DFT results

Crystal  Space group  System  Functional  Remark  Calculated electronic band gap [eV]  experiment
plumboselite (Pb$_{3}$O$_{2}$(SeO$_{3}$))  -  -  hybrid DFT (HSE06)  -  3.68  -
tetragonal KClF$_{2}$  P4/mmm  -  hybrid DFT (HSE06)  -  4.14  -
orthorhombic Rb$_{2}$NiAs$_{2}$  Cmcm  -  hybrid DFT (HSE06)  -  1.58  -
rhombohedral LiPbBr$_{3}$  R3c  -  hybrid DFT (HSE06)  -  4.30  -
cubic ordered Cs$_{0.25}$K$_{0.75}$F  I$\bar{4}$3m  -  HSE06 with spin-orbit coupling  -  7.65  -
cubic LiTiRhSn  F$\bar{4}$3m  -  DFT (r2SCAN)  -  1.20  -
AuBr  P42/ncm  -  hybrid DFT (HSE06)  -  2.53  -
cubic Hf$_{3}$Pd$_{4}$Sn$_{4}$  P$\bar{4}$3m  -  DFT (r2SCAN)  -  0.00  -
cubic Ca$_{3}$AsCl$_{3}$  Pm$\bar{3}$m  -  DD-RSH-CAM with spin-orbit coupling  -  3.59  -
rhombohedral K$_{3}$Pb$_{4}$O$_{6}$  R3  -  DFT (r2SCAN)  -  0.00  -
Ba2CdBi2  Ibam  -  DFT-PBEsol  -  0.00  -
C4S4Cl2  P1  -  hybrid DFT (HSE06)  -  1.25  -
tetragonal magnesium nickel hydride  I$\bar{4}$2m  -  hybrid DFT (HSE06)  -  0.74  Mg2NiH4 (low-temperature monoclinic, C2/c): band gap = 1.68 eV (powder, resistivity and reflection)
ZrTaTe  P4/nmm  -  r²SCAN+rVV10  -  0.00  -
monoclinic tellurium disulfide  C2  -  r²SCAN+rVV10  -  1.31  -
trigonal LiLuZnP$_{2}$  P3m1  -  DFT (r2SCAN)  -  0.75  -
Ca2FeO3Cl  P4/nmm  -  DFT-PBE  -  1.02  optical gap = 2.19 eV (from a direct-gap Tauc fit, at an unstated temperature, by optical absorption)
orthorhombic cesium strontium fluoride  Pnma  -  hybrid DFT (HSE06)  -  8.48  -
tetragonal Cs$_{3}$Ru$_{4}$P$_{4}$  P4mm  spin polarization neglected  r²SCAN+rVV10  -  0.00  -
orthorhombic LaTl$_{2}$  Cmmm  -  DFT (r2SCAN)  -  0.00  -
Na2TiO3  C2/c  -  hybrid DFT (HSE06)  -  5.40  -
cubic Cs$_{3}$LaCl$_{6}$  Fm$\bar{3}$m  -  hybrid DFT (HSE06)  -  6.00  -
hexagonal YCo$_{2}$  P6/mmm  spin polarization neglected  DFT (r2SCAN)  -  0.00  YCo2 (Fd-3m): band gap = 0 eV (a metal, no gap)
Lu2O2(SeO3)  Cmc21  -  DFT (r2SCAN)  -  4.29  -
ZnAsO2F  P1  -  HSE06+D3  -  4.79  -
Ba(OH)2·H2O  Cm  -  DFT (r2SCAN)  -  4.68  -
TiFe5Si4  C2/m  -  DFT (r2SCAN)  -  0.18  -
tetragonal manganese carbodiimide  I$\bar{4}$2d  -  DFT (r2SCAN)  -  2.64  MnCN2 (R-3m): band gap = 3.4 eV (powder, 295 K, N K-edge X-ray emission and absorption)
monoclinic CaN  C2/m  -  hybrid DFT (HSE06)  -  1.30  -
tetragonal CaSiP$_{2}$  I$\bar{4}$2d  -  r²SCANh  -  2.16  -
LiGaSe2  I-42d  -  hybrid DFT (HSE06)  -  3.06  band gap = 3.4 eV (powder, optical band gap)
rhombohedral Ba$_{3}$Tm$_{4}$O$_{9}$  R3  -  hybrid DFT (HSE06)  4f levels left out  5.17  -